DFT results

compound	symmetry	functional	calculated energy band gap [eV]	experiment
Sr3Ni4Zn4	I-43m	r²SCAN	0.00	-
chalcopyrite CuBSe₂	-	HSE	2.40	-
monoclinic Ba₂P₆O₁₇	P2₁	HSE	7.51	-
cubic In₃AlSb₄	P-43m	G0W0 with spin-orbit coupling	0.60	-
Ba3Lu4O9	R3	DD-RSH-CAM with spin-orbit coupling	6.26	band gap = 5.64 eV (powder, diffuse reflectance)
monoclinic HfVO₄	P2/c	r2SCANh	1.98	-
hexagonal Y₅Sn₃	P6₃/mcm	r²SCAN	0.00	-
rhombohedral Cu₃ScSe₃	R-3	HSE	1.68	-
monoclinic LaIn₃N₄	Cm	evGW0	0.74	-
monoclinic Ge₃As₂P	C2/m	HSE	0.98	-
hexagonal CaPd₆Sn₄	P-6m2	r2SCAN+rVV10	0.00	-
NaCl-type magnesium selenide	-	HSE	2.65	MgSe (zinc blende, F-43m): band gap = 4.05 eV (300 K)
orthorhombic cesium lead triiodide	Pnma	DD-RSH-CAM with spin-orbit coupling	3.17	-
Ra3GaSbO7	I4mm	r²SCAN	1.50	-
orthorhombic Zr₃WN₆	Cmc2₁	DD-RSH-CAM with spin-orbit coupling	2.66	-
tetragonal Zr₄PdGa	I422	r²SCAN	0.00	-
alpha-lithium aluminum hexahydride	-	HSE	4.67	-
triclinic Sr₂Hf₃O₈	P-1	HSE	5.36	-
La6In2O	Fm-3m	GGA-PBEsol	0.00	-
PbZr2O2	I4/mmm	HSE	0.00	-
monoclinic Cu₂Al₂Te₃Se	C2	HSE	2.05	-
rhombohedral CsBeBr₃	R3m	HSE	5.38	-
orthorhombic LiSr₃Ti₅Ta₃O₂₁	Cmc2₁	TASK	3.32	-
orthorhombic TlTaSe₃	Pnma	HSE06+D3	0.39	-
hexagonal ZIS	P-3m1	HSE06+D3	1.03	ZnIn2S4 (layered): band gap = 2.96 eV (77 K, E perpendicular to c, reflectivity)
monoclinic potassium triniobate	P2₁/c	HSE	4.47	KNb3O8 (Cmcm): optical gap = 3.06 eV (solid-state synthesis, photocatalyst powder)
triclinic CeHf₇O₁₆	P1	r²SCAN	2.15	-
hexagonal Sc₃Hf₂Pb₃	P6₃/mcm	r²SCAN	0.00	-
tetragonal LiIn₄AlSe₈	P-42m	HSE	1.89	-
Na4Ca2MgSi2N6	C2/m	r²SCAN	2.49	-
MgCd3Se4	P-43m	HSE	2.04	-
2H-BaNiO3	P63/mmc	HSE	3.25	-